Computed values

crystal; symmetry; functional; average volume per atom [Å³/atom]; measured
Ni2Y; Fd-3m; HSE06; 15.1; volume = 15.04 Å³/atom (diffraction)
CuNiLa2; P4/mmm; SevenNet-0 (machine-learned potential); 22.7; -
Pb2GeO4; I4/mmm; vdW-DF-C09; 13.8; -
LaCuO3; R-3c; MACE-MPA-0 (machine-learned potential); 11.8; volume = 11.54 Å³/atom (diffraction)